First-principles data

Crystal; Symmetry; Case; measured; Method; Remark; Result
chalcopyrite CuGaTe2; I-42d; -0.5% uniaxial strain along [110]; CuGaTe2 (I-42d): hole mass 0.65 m_e (powder, doped, 300 K, density-of-states mass from measured Seebeck and Hall data); GLLB-SC; -; orientationally averaged effective hole mass (harmonic average) 0.161 m₀
Al₇Ni₃Pt₂Co₂; P4/mmm, no. 123; -; -; HISS; -; mean atomic volume 12 Å3/atom
FrMnBi; P4/nmm; -; -; SCAN0; -; calculated band-gap energy 1.6 eV
W₈Ti; I4/mmm, no. 139; -; -; MACE-MPA-0 (machine-learned potential); -; "stiffness matrix element C44 123.7 GPa; Poisson's ratio from the Hill-averaged bulk and shear moduli 0.321; speed of sound (longitudinal, polycrystalline) 5.428 km/s; speed of sound (shear waves, polycrystal) 2.789 km/s; elastic-constant Debye temperature T_D 368.7 K"
Cs2K2Mg4Sb3As; I4mm; -; -; HSE06; -; mean atomic volume 34 Å3/atom
V3Cr3Sb2; R32; -; -; PBEsol; -; formation energy -0.1 eV/atom
ZnPt₃V₂; P4/mmm, no. 123; -1.6% (110) biaxial strain; -; rMS-RPBEl; -; electronic DOS in a window of about ±0.2 eV centered on the Fermi energy 0.567 states/eV per atom
Ge2SnSiO8; Imm2; -; -; PBEsol; -; orientationally averaged effective hole mass (harmonic average) 1.316 m₀
TaSi7C8; P3m1; -; -; LDA; -; electronic DOS in a window of about ±0.4 eV centered on the Fermi energy 0.119 states/eV per atom
C₆F₆; P2₁/c, no. 14; -; C6F6 (I41/a): volume 12.62 Å³/atom (125 K, diffraction); LDA; -; mean atomic volume 11 Å3/atom
Al₃Fe₂; I4/mmm, no. 139; -; -; r²SCAN; -; near-E_F spin polarization -41.46 %
SnHfSe₂Te₂; P3m1, no. 156; -; -; r2SCAN+D3(BJ); -; formation energy -0.8 eV/atom
RbCuAg2Se2; C2/m; -; -; PBEsol; -; CBM effective mass 0.40 m₀
SnCd₃O; Pm-3m, no. 221; -; -; optB88-vdW; -; mean atomic volume 21 Å3/atom
GaSc₃O₆; R3, no. 146; -; -; HSE06; -; "strong-absorption edge at α = 10 × 10⁴ cm⁻¹ 6.432 eV; reflectivity at 589 nm 11.06 %; refractive index n (λ = 589 nm) 1.997; imaginary refractive index (589 nm) 0.000; refractive index n (λ = 193 nm) 2.846; imaginary refractive index (193 nm) 0.131"
InCu₆Ba₂; P-3m1, no. 164; -; -; HSE06; -; "electronic DOS in a window of about ±0.2 eV centered on the Fermi energy 0.391 states/eV per atom; stiffness matrix element C11 46.32 GPa; stiffness matrix element C12 46.99 GPa; stiffness matrix element C13 39.57 GPa; stiffness matrix element C33 64.39 GPa; stiffness matrix element C44 25.26 GPa"
CrIn₂O₆; I-42m, no. 121; same cell size and shape as In₂MoO₆; -; HSE06; -; calculated band-gap energy 2.7 eV
ZnCoHfSc; P4mm, no. 99; ↑↓↑↓ spin stacking of (110) planes; -; r²SCAN; doubtful; total magnetic moment per atom 0.0 μ_B/atom
Al₇Ti₂; Fmmm, no. 69; -; -; rMS-RPBEl; -; calculated band-gap energy 0.0 eV
InAu₂Pd; P3m1, no. 156; uniaxially strained by -2.25% along [11-20], zero transverse strain; -; r²SCAN; -; calculated band-gap energy 0.0 eV
TiNiCo6; I4/mmm; -; -; PBEsol+DMFT; -; "largest persistent d-electron local moment in the paramagnet 0.518 μB; max. d-shell μ_inst 1.615 μB; QP mass enhancement 1.950"
Al₇PSb₆; I-4m2, no. 119; -; -; r²SCAN; -; "stiffness matrix element C13 43.20 GPa; stiffness matrix element C33 90.00 GPa; stiffness matrix element C44 43.11 GPa; Poisson's ratio from the Hill-averaged bulk and shear moduli 0.257; theoretical Vickers hardness (H_v, empirical model) 5.180 GPa; speed of sound (longitudinal, polycrystalline) 5.110 km/s"
CoPt7; Fm-3m; +2% biaxial strain in the (001) plane; -; PBEsol; -; "mass per unit volume 19.98 g/cm^3; mean NN distance 2.737 Å; shortest Pt–neighbor distance in the first coordination shell 2.737 Å; longest Pt bond length in the first coordination shell 2.797 Å; ε_zz (z normal to the (001) plane) -2.465 %"
Ni₃ZrSi₂; C2/m, no. 12; -; -; PET-OMat-S (machine-learned potential); -; "G_Hill 76.92 GPa; Hill Young's modulus E_H 200.8 GPa; Poisson's ratio from the Hill-averaged bulk and shear moduli 0.305; speed of sound (longitudinal, polycrystalline) 6.363 km/s; speed of sound (shear waves, polycrystal) 3.370 km/s; elastic-constant Debye temperature T_D 474.3 K"
NbBiO₄; Cmc2₁, no. 36; +2% uniaxial strain parallel to [010]; unstrained NbBiO4 (phase not stated): density 7.297 g/cm³ (from XRD lattice parameters); r²SCAN; -; "a-axis length 3.905 Å; lattice constant b 15.39 Å; lattice constant c 5.631 Å; mass per unit volume 7.179 g/cm^3; mean NN distance 2.018 Å; shortest Nb–neighbor distance in the first coordination shell 1.850 Å"
Pb₃Cd₂ZnV; C2/m, no. 12; -; -; r²SCAN; not the ground state; total magnetic moment per atom 0.4 μ_B/atom
In₂Lu; P6/mmm, no. 191; -; -; HSE06; -; "electronic DOS in a window of about ±0.2 eV centered on the Fermi energy 0.300 states/eV per atom; mean Fermi velocity ⟨v_F⟩ 8.106 10⁵ m/s"
C4H11NO2; P21/c; at 1.5 GPa; -; CHGNet 0.3.0+D3(BJ) (machine-learned potential); -; lowest zone-centre optic mode frequency (negative when imaginary) 65.93 cm-1
IrVGe; P-42m, no. 111; -; -; PET-OMat-S (machine-learned potential); -; mean atomic volume 17 Å3/atom
Co₃Ge; Fm-3m, no. 225; -; -; MACE-MPA-0 (machine-learned potential); -; mean atomic volume 12 Å3/atom
NiBaO₂; P3₁21, no. 152; -; NiBaO2 (Cmcm): volume 15.58 Å³/atom (diffraction); PBEsol; -; mean atomic volume 16 Å3/atom
In₂HgS₄; I-4, no. 82; -; -; r²SCAN; -; orientationally averaged effective hole mass (harmonic average) 0.428 m₀